GFN1-xTB (tight binding) gives Ti3MoC3N (space group R3m) (-2.25% biaxial strain in the (10-10) plane) an atomic volume of 9.6 Å³/atom.

PET-MAD-S 1.6 (machine-learned potential) predicts that RaSb2O6 (space group P-31m, no. 162) has an atomic volume of 16.5 Å³/atom.

DFT (r2SCAN) predicts that VNiSi3 (space group Cmmm, no. 65) has an atomic volume of 14.2 Å³/atom.

Measurements on Pd (Fm-3m) find a volume of 14.75 Å³/atom (diffraction). EAM (force field) gives face-centered cubic palladium an atomic volume of 14.7 Å³/atom.

vdW-DF3-opt2 predicts that Na2InAlS4 (space group I-4, no. 82) has an atomic volume of 24.3 Å³/atom.

DFT (r2SCAN) gives Ga4NAs3 (space group Cm, no. 8) an atomic volume of 19.5 Å³/atom.

DFT-PBEsol gives CdCrRh4Ga2 (space group P4/mmm, no. 123) an atomic volume of 14.0 Å³/atom.

Experiment gives C14H8S6 (P21/c) at ambient pressure a volume of 13.42 Å³/atom (298 K, diffraction). r²SCAN+D3(BJ) predicts that C14H8S6 (space group P2_1/c, no. 14) (at 1 GPa) has an atomic volume of 12.0 Å³/atom.

DFT-PBEsol gives LuSe2 (space group Pmmn, no. 59) an atomic volume of 21.1 Å³/atom.

DFT-PBEsol predicts that Nb2Co2Al (space group Immm, no. 71) has an atomic volume of 14.0 Å³/atom.

OFR2 predicts that Hf6CoSe2 (space group P-62m, no. 189) has an atomic volume of 18.2 Å³/atom.

As measured, CsAgBr2 (Cmcm) has a volume of 33.86 Å³/atom (diffraction). DFT (r2SCAN) gives CsAgBr2 (space group P4/nmm, no. 129) an atomic volume of 36.1 Å³/atom.

Measurements on AgBiTe2 (P-3m1) find a volume of 29.89 Å³/atom (diffraction). DFT-PBEsol predicts that silver bismuth telluride (space group R-3m, no. 166) (started as R-3m) has an atomic volume of 28.0 Å³/atom.

MACE-MPA-0 (machine-learned potential) gives CuZrP2 (space group P4/nmm, no. 129) an atomic volume of 15.0 Å³/atom.

HSE06+D3 predicts that La2In2O4I3Br (space group I4mm) has an atomic volume of 24.2 Å³/atom.

Measurements on C5H12N2S (P21/c) find a volume of 9.82 Å³/atom (293 K, diffraction). r²SCAN+D4 gives C5H12N2S (space group P21/c) an atomic volume of 8.9 Å³/atom.

DFT-PBEsol gives K2LiAg3V2O8 (space group P-4, no. 81) (-1% biaxial strain in the (001) plane) an atomic volume of 14.4 Å³/atom.

DFT-PBEsol gives Pb3S2Br2 (space group C2/m, no. 12) an atomic volume of 31.8 Å³/atom.

DFT (r2SCAN) gives CoNi4 (space group I4/m) an atomic volume of 10.5 Å³/atom.

SevenNet-0 (machine-learned potential) gives NbMo3CN3 (space group P3m1, no. 156) (+2.4% biaxial strain in the (0001) plane) an atomic volume of 11.0 Å³/atom.

LAK predicts that Y6Sc2O (space group Fm-3m, no. 225) has an atomic volume of 28.6 Å³/atom.

As measured, C22H17N (C2) at ambient pressure has a volume of 9.67 Å³/atom (133 K, diffraction). HSE06+D3 gives C22H17N (space group C2, no. 5) (at 2 GPa) an atomic volume of 8.5 Å³/atom.

hybrid DFT (HSE06) predicts that Sr5Ag (space group P4/mmm, no. 123) (-2% biaxial strain in the (100) plane) has an atomic volume of 46.2 Å³/atom.

DFT-PBEsol predicts that TiTaAl6 (space group C2/m, no. 12) has an atomic volume of 15.6 Å³/atom.